Simulation summary

trigonal Mo2W2S5Se3 (P3m1)
functional: GFN1-xTB (tight binding)
remark: doubtful: it relaxed to a cell whose proportions differ from the given one's by over 8%
calculated largest gap near EF: 0.699 eV
calculated E_LUMO − E_HOMO: 0.699 eV

orthorhombic AlGa2AsSb2 (Imm2), neutral Sb_As center, 30-site supercell
functional: HSE06@PBE
calculated largest gap near EF: 0.745 eV
calculated E_LUMO − E_HOMO: 0.745 eV

ilmenite-type SnMgO3 (R-3), Cd_Mg center, 1/8 substitution
functional: DFT-PBEsol
calculated largest gap near EF: 2.252 eV
calculated E_LUMO − E_HOMO: 2.252 eV
expt.: SnMgO3 (phase not stated): optical gap 3.38 eV (film, direct allowed, spray-deposited from 1:1 Mg:Sn solution, annealed at 500 C, Tauc plot)

monoclinic YSc4N5 (C2/m), neutral V_Y center, 50-site supercell
functional: optB88-vdW
calculated largest gap near EF: 0.472 eV
calculated E_LUMO − E_HOMO: 0.000 eV

hexagonal Ti3Si3N8 (P-6)
functional: DFT-HSE06
calculated largest gap near EF: 3.046 eV
calculated E_LUMO − E_HOMO: 3.046 eV

wurtzite AlP (P63mc)
functional: B3LYP
calculated largest gap near EF: 3.415 eV
calculated E_LUMO − E_HOMO: 3.415 eV
expt.: AlP (F-43m): band gap 2.45 eV (300 K, indirect absorption edge)

hexagonal AlGaIn2O6 (P-6m2)
functional: PBE0@PBE
calculated largest gap near EF: 4.203 eV
calculated E_LUMO − E_HOMO: 4.203 eV

Hf3ZrO8 (P-42m), neutral Zr-on-Hf antisite (site 2 of 2), 24-atom cell
functional: HSE06@PBE
calculated largest gap near EF: 6.317 eV
calculated E_LUMO − E_HOMO: 6.317 eV

rhombohedral CaS (R-3m), neutral Ca_i center, 32-atom simulation cell, +1.2% equibiaxial strain parallel to (111)
functional: DFT-PBEsol
calculated largest gap near EF: 2.395 eV
calculated E_LUMO − E_HOMO: 0.000 eV
expt.: undoped CaS (NaCl structure, Fm-3m): band gap 4.43 eV (2 K, indirect, X-Gamma)

trigonal GaScN2 (P3m1), neutral V_Sc center, 36-site supercell
functional: DFT-r2SCAN
calculated largest gap near EF: 0.768 eV
calculated E_LUMO − E_HOMO: 0.656 eV

monoclinic Mo4S2SeTe5 (Pm), neutral V_Te center (site 5 of 5), 24-site supercell
functional: HSE03
calculated largest gap near EF: 0.205 eV
calculated E_LUMO − E_HOMO: 0.205 eV

PbO, 2D form
functional: DFT-HSE06
calculated largest gap near EF: 3.385 eV
calculated E_LUMO − E_HOMO: 3.385 eV